How well do first-principles methods describe O3-KCrS2?

### Lattice constant c
| source | value | notes |
|---|---|---|
| DFT-r2SCAN | 21.25 Å | calculated |
| DFT-PBE | 21.25 Å | calculated |
| DFT-PBEsol | 20.85 Å | calculated |
| measured | 21.16 Å | F5_1 |
| measured | 21.2 Å | F5_1 type |
| measured | 21.15 Å | F5_1 |

### Curie-Weiss temperature
| source | value | notes |
|---|---|---|
| DFT-r2SCAN | 221 K | calculated |
| measured | 112 K | - |

### Volume
| source | value | notes |
|---|---|---|
| CHGNet 0.3.0 (machine-learned potential) | 20.97 Å³/atom | calculated |
| SevenNet-0 (machine-learned potential) | 20.7 Å³/atom | calculated |
| DFT-PBEsol | 19.61 Å³/atom | calculated |
| r2SCAN+rVV10 | 20.12 Å³/atom | calculated |
| MACE-MPA-0 (machine-learned potential) | 20.52 Å³/atom | calculated |
| DFT-r2SCAN | 20.41 Å³/atom | calculated |
| DFT-PBE | 20.63 Å³/atom | calculated |
| measured | 19.99 Å³/atom | diffraction |

### Lattice constant a
| source | value | notes |
|---|---|---|
| DFT-PBE | 3.668 Å | calculated |
| DFT-r2SCAN | 3.648 Å | calculated |
| DFT-PBEsol | 3.608 Å | calculated |
| measured | 3.62 Å | F5_1 type |